Computed values

Task: estimate the DFT (r2SCAN) result for Ba4ZrN4 (P-1).
Answer: formation energy -1.01 eV/atom

Task: estimate the r2SCAN+rVV10 result for a (110)-oriented surface of ordered ZnSnSb0.5P1.5 (C2, #5) (remark: may be polar).
Answer: surface energy 0.84 J/m2

Task: estimate the r2SCAN+U result for delafossite cuprous ferrite.
Answer: volume 11.4 Å³/atom
As measured, it has a volume of 11.41 Å³/atom (diffraction).

Task: estimate the r2SCAN+rVV10 result for Ru2Ir (Cmcm).
Answer: elongation of the equilibrium shape 1.02, flatness of the equilibrium shape 1.03, mean surface energy of the equilibrium shape 3.51 J/m², formation energy of a 5 nm particle 0.320 eV per atom and sphericity of the equilibrium shape 0.95

Q: What does HSEsol give for NaCaLuF6 (P3)?
A: The calculated least direct gap is 9.80 eV, the density is 5.59 g/cm³ and the energy above competing phases is -3 meV/atom.

Task: estimate the HSEsol result for petedunnite (CaO6Si2Zn) (C2/c, #15).
Answer: calculated least direct gap 6.36 eV, density 3.93 g/cm³ and energy above competing phases 15 meV/atom

Q: What does DFT (r2SCAN) give for BaO4Pb3 (P-62c, #190)?
A: The calculated least direct gap is 2.46 eV.

Task: estimate the r2SCAN+U+rVV10 result for Li4Ni3O16P4Sn (Pm, #6).
Answer: density 3.94 g/cm³ and energy above competing phases 60 meV/atom

Q: What does DFT (r2SCAN) give for cubic perovskite strontium stannate?
A: The formation energy is -2.45 eV/atom.

Task: estimate the DFT (r2SCAN) result for HfZrO4 (P21/c).
Answer: density 7.27 g/cm³, energy above competing phases 52 meV/atom and cohesive energy 7.62 eV/atom

Q: What does r2SCAN+rVV10 give for a (100)-oriented surface of rock-salt indium arsenide (Fm-3m, #225)?
A: The work function is 4.73 eV.
In the lab, InAs (zincblende, F-43m) shows a work function of 4.55 eV.

Q: What does r2SCANh give for As32CaMg7Si16Zn8 (I-4, #82)?
A: The net magnetic moment is 0.00 μB/atom.